Calculated properties

P2Se5 [Fdd2]
functional: HSE03
theoretical direct band gap: 1.094 eV

full-Heusler LiRhGa$_{2}$
functional: DFT (PBEsol)
density of electronic states g(E) within roughly 0.2 eV on either side of the Fermi level: 0.376 states/eV per atom
avg. Fermi velocity v$_{F}$: 8.403 10⁵ m/s
unscreened plasma energy averaged over polarisation directions: 7.439 eV
direction-averaged resistivity scaling figure of merit (ρ$_{0λ}$): 8.004 10⁻¹⁶ Ω m²

Cl6 Li1 Lu1 Rb2 [R$\bar{3}$m, No. 166]
functional: DFT (r2SCAN)
directional harmonic mean hole mass ⟨1/m$_{h}$*⟩⁻¹: 1.694 m₀

Y2Zn17 [R-3m], -1.2% uniaxial strain along [0001]
functional: DFT (PBEsol)
volume per atom: 15 A^3/atom
measured: unstrained Y2Zn17 (R-3m): volume 16.07 Å³/atom (diffraction)

Sn4 Ta3 Zr3 [Amm2, No. 38], on the lattice of Zr3Ta3Pb4
functional: vdW-DF-cx
density of electronic states g(E) within roughly 0.2 eV on either side of the Fermi level: 0.504 states/eV per atom

La4 P2 Se3 [P$\bar{6}$m2, No. 187]
functional: MACE-MPA-0 (machine-learned potential)
remark: without LO-TO splitting
highest Γ-point phonon frequency: 209 cm^-1

Br3 Cl3 Cs2 Pb1 Sn1 [Pm, No. 6], at 4.5 GPa
functional: DFT (PBE)
theoretical band gap: 1.3 eV

Ni8 Pd3 Pt1 [C2/m, No. 12]
functional: WC
density of electronic states g(E) within roughly 0.4 eV on either side of the Fermi level: 1.496 states/eV per atom
DOS spin polarization near E$_{F}$: -57.77 %
maximum site-projected spin moment: 0.772 μB